DFT results

compound & symmetry & system & method & remark & bulk elastic modulus [GPa] & expt. \\
\hline
CrP & P6_3/mmc & NiAs-type before relaxation & r²SCAN & - & 204 & - \\
ordered Mg0.6Cd0.4O & Immm & with the lattice vectors of Mg3Zn2O5 & MACE-MPA-0 (machine-learned potential) & - & 257 & - \\
zinc-blende GaSb & - & - & LDA & - & 53 & bulk modulus 57 GPa (zincblende) \\
fcc Fe & Fm-3m & - & PBE & not the ground state & 211 & bulk modulus 127 GPa (fcc, zero-pressure term of linear pressure fit, synchrotron X-ray diffraction) \\
TaNbN2 & Imm2 & - & LDA & - & 366 & - \\
simple hexagonal Sn & - & - & PET-OMAD-S (machine-learned potential) & - & 55 & Sn (β, I41/amd): bulk modulus 58.2 GPa (293 K) \\
ordered Sn0.0625Ge0.0625Si0.875 & P-4m2 & - & GFN1-xTB (tight binding) & - & 82 & - \\
InPbTe2 & P4/mmm & - & MACE-MPA-0 (machine-learned potential) & - & 36 & - \\
ordered NbSe0.5S0.5 & P-6m2 & - & MACE-MPA-0 (machine-learned potential) & - & 185 & - \\
CaCdAsBr & P-6m2 & with the lattice vectors of CaCdAsCl & PBEsol & - & 52 & - \\
Al2PAs & R3m & - & PET-OMat-S (machine-learned potential) & - & 74 & - \\
ReZn & Pm-3m & - & PBEsol & - & 247 & - \\
Mg3SSe2 & P-3m1 & - & PET-MAD-S 1.6 (machine-learned potential) & - & 70 & - \\
ZrS2 & Fm-3m & - & MACE-MPA-0 (machine-learned potential) & - & 102 & ZrS2 (P-3m1): bulk modulus 32.7 GPa (powder, synchrotron XRD without pressure medium) \\
RuPtGeSi & Pmn2_1 & - & SevenNet-0 (machine-learned potential) & - & 139 & - \\
ScAgCdAl & F-43m & - & PET-OMat-S (machine-learned potential) & - & 73 & - \\
ordered In0.25Ga0.75Se & P3m1 & - & PET-OMAD-S+D3(BJ) (machine-learned potential) & - & 39 & - \\
Na2As2SnS6 & P-3 & - & PBEsol & - & 34 & - \\
YSc4N5 & R-3m & - & PET-MAD-S 1.6 (machine-learned potential) & - & 181 & - \\
Al3PAsSb & P3m1 & - & PBEsol & - & 68 & - \\
YSc2N3 & I4/mmm & - & PW91 & - & 174 & - \\
TlGaSb2 & P4/mmm & - & PBEsol & - & 50 & - \\
Zn4S3Te & P3m1 & - & PBEsol+D3 & - & 78 & - \\
Na3Au & Fm-3m & - & LDA & - & 29 & - \\
HfPtS4 & P2/m & - & optB88-vdW & - & 40 & - \\
Zn3SeTe2 & P3m1 & - & Stillinger-Weber (force field) & - & 69 & - \\
LaAlGa2O6 & R3 & - & MACE-MPA-0 (machine-learned potential) & - & 166 & - \\
Cr & Im-3m & - & PET-OMat-S (machine-learned potential) & - & 204 & bulk modulus 160.1 GPa (293 K) \\
GaAlNP & Pmm2 & - & PBE & - & 112 & - \\
Sn3GeSe8 & P2/m & - & MACE-MPA-0+D3(BJ) (machine-learned potential) & - & 27 & - \\
KMnSb & P4/nmm & - & PET-OMat-S (machine-learned potential) & - & 24 & - \\
rock-salt ZrN & Fm-3m & - & SevenNet-l3i5 (machine-learned potential) & - & 240 & bulk modulus 216 GPa (single crystal, from measured single-crystal elastic constants) \\